DFT (PBEsol) gives hexagonal LiTlIn$_{2}$C$_{2}$ in No. 187 an energy of formation of 0.38 eV/atom.

PET-OMAD-S (machine-learned potential) gives Ga5AlAs6 in P3m1 (+1.2% biaxial strain in the (0001) plane) a volume of 23.2 Å³/atom.

PET-OMAD-S+D3(BJ) (machine-learned potential) gives hexagonal Al$_{2}$SeS in No. 187 a lowest optical phonon at the zone centre (negative if imaginary) of -92.51 cm⁻¹.

PET-OMAD-S+D3(BJ) (machine-learned potential) gives WZ InP a volume of 24.7 Å³/atom. Experiment gives InP (F-43m) a volume of 25.41 Å³/atom (diffraction).

DFT (PBE) gives a two-dimensional (2D) nanosheet of Mo$_{2}$Se$_{2}$TeS a lattice constant a of 6.599 Å, a lattice constant b of 6.843 Å, a mean distance to the nearest neighbour of 2.551 Å, a height between the outermost atoms of 3.789 Å, a shortest distance from Te to its first shell of neighbours of 2.783 Å and a longest distance from Te to its first shell of neighbours of 2.806 Å.

DFT-LDA predicts that a two-dimensional (2D) nanosheet of WMoO$_{6}$ has a hole mass (harmonic mean over directions) of 1.163 m_e.

DFT (PBE) gives Al2NP in P3m1 (+1.2% biaxial strain in the (0001) plane) an energy relative to the unstrained cell of 2.975 meV/atom and a mean in-plane stress, positive in tension of 2.531 GPa.

DFT-LDA gives tetragonal CdSnO$_{2}$ in No. 129 (at 1 GPa) a mean electron mass of 0.61 m_e.

HSE06@PBE predicts that Ba2InNbO6 in P4/mmm has a theoretical band gap of 1.99 eV.

r²SCAN+D4 gives cubic Cs$_{2}$SeBrF$_{6}$ in No. 225 a density of states within about 0.2 eV of the Fermi level of 0.393 states/eV per atom.

DFT-LDA gives trigonal Sc$_{2}$Ge$_{2}$Se$_{2}$S$_{3}$ in No. 156 ((0001) plane strained biaxially by -0.5%) an energy relative to the unstrained cell of 0.441 meV/atom and a mean in-plane stress, positive in tension of -0.694 GPa.

SevenNet-0 (machine-learned potential) predicts that hexagonal BaPt$_{5}$ in No. 191 ((0001) plane strained biaxially by -1.5%) has an energy relative to the unstrained cell of 5.114 meV/atom and a mean in-plane stress, positive in tension of -2.834 GPa.

DFT (PBEsol) gives cubic K$_{2}$TaAsO$_{6}$ in No. 225 a bulk modulus of 195 GPa.

optB86b-vdW predicts that hexagonal-diamond Ge ((10$\bar{1}$0) plane strained biaxially by -0.8%) (remark: doubtful: the k-mesh, or the interpolation on it, may be too coarse) has a lowest optical phonon at the zone centre (negative if imaginary) of 42.93 cm⁻¹.

PET-MAD-S 1.6 (machine-learned potential) predicts that monoclinic RuNiGe$_{2}$ in No. 4 ((010) plane strained biaxially by +1%) has a volume of 13.5 Å³/atom.

DFT (PBEsol) predicts that a two-dimensional (2D) nanosheet of Si has a work function of 4.65 eV.

r2SCAN meta-GGA predicts that monoclinic NiWO$_{4}$ (-2.4% strain applied along the [001] axis) has a longest distance from O to its first shell of neighbours of 2.124 Å and a mean transverse strain of 0.768 %.

PET-OMat-S (machine-learned potential) gives orthorhombic Ti$_{2}$VMoN$_{2}$ in No. 44 (+2% strain applied along the [010] axis) a volume of 12.1 Å³/atom.

SevenNet-0 (machine-learned potential) predicts that cubic Ca$_{2}$HfSnO$_{6}$ in No. 225 has a volume of 13.6 Å³/atom.

SCAN gives tetragonal PbSnSeTe in No. 123 ((001) plane strained biaxially by -3%) a theoretical band gap of 0.00 eV.

r²SCAN+D4 predicts that demicheleite-(I) (BiSI) in No. 62 (+3% strain applied along the [010] axis) has a lowest optical phonon at the zone centre (negative if imaginary) of 23.32 cm⁻¹, a mean electronic relative permittivity of 8.409 and a long-wavelength refractive index (mean over directions) of 2.900.

PET-OMAD-S (machine-learned potential) gives tetragonal Ta$_{5}$Ge$_{3}$ in No. 140 ((001) plane strained biaxially by -1%) a volume of 16.1 Å³/atom.

DFT (PBE) gives cubic Ge$_{3}$N$_{4}$ in No. 220 ((111) plane strained biaxially by -0.75%) (remark: doubtful) a hole mass (harmonic mean over directions) of 1.502 m_e.

DFT-LDA predicts that trigonal W$_{3}$MoS$_{2}$Se$_{6}$ in No. 156 ((0001) plane strained biaxially by -1.6%) has a mean electron mass of 0.58 m_e.

PET-OMat-S (machine-learned potential) gives tetragonal PdPtNi$_{6}$ in No. 123 a lowest optical phonon at the zone centre (negative if imaginary) of 107.2 cm⁻¹.

DFT (PBEsol) gives tetragonal TaWIr$_{2}$ in No. 123 a theoretical band gap of 0.00 eV.

r²SCAN+rVV10 predicts that TiSnPtSe6 in Cm has a theoretical smallest direct gap of 0.361 eV.

DFT (PBE) gives rhombohedral NaLiBi$_{2}$O$_{6}$ in No. 146 (lattice parameters set to NaLiNb$_{2}$O$_{6}$ values) a theoretical band gap of 1.06 eV.

PET-OMAD-S (machine-learned potential) gives A15 Cr$_{3}$Ge a volume of 11.6 Å³/atom.

MS2 gives marcasite-type FeSe2 in Pnnm a hole mass (harmonic mean over directions) of 0.648 m_e.

DFT (PBE) predicts that tetragonal Li$_{2}$PbNP in No. 123 has a lowest optical phonon at the zone centre (negative if imaginary) of -58.02 cm⁻¹.

DFT (PBE) predicts that trigonal TaCrMoC$_{3}$ in No. 156 ((0001) plane strained biaxially by +2%) has a strain normal to the (0001) plane of -1.818 %.